[DFT (r2SCAN)] Ba3Rh2Ga9 in Immm: volume = 23 Å³ per atom
[DFT (r2SCAN)] Ni2AlSi in P4/mmm: volume = 11 Å³ per atom
[DFT (r2SCAN)] K2SrCeO4 in P2/m: volume = 18 Å³ per atom
[DFT (r2SCAN)] C14 Laves phase Li2Ca: volume = 28 Å³ per atom [lab value: volume = 28.97 Å³/atom (diffraction)]
[r2SCAN+rVV10] Cd2I3Br in Pmm2: volume = 38 Å³ per atom
[r2SCAN+rVV10] Cs3PmAc2Se6 in C2/m: volume = 37 Å³ per atom
[DFT (r2SCAN)] CuNbO3 in P-1: volume = 12 Å³ per atom [lab value: CuNbO3 (C2/m): volume = 13.54 Å³/atom (diffraction)]
[DFT (r2SCAN)] FeCo3P4 in Pm: volume = 11 Å³ per atom
[DFT (r2SCAN)] Ni3Sn2As2 in R-3m: volume = 16 Å³ per atom
[DFT (r2SCAN)] Cr9Ru4 in R-3m: volume = 12 Å³ per atom
[DFT (r2SCAN)] BaCu4SbP2 in P4/mmm: volume = 19 Å³ per atom
[DFT (r2SCAN)] RbSnH3 in Pnma: volume = 21 Å³ per atom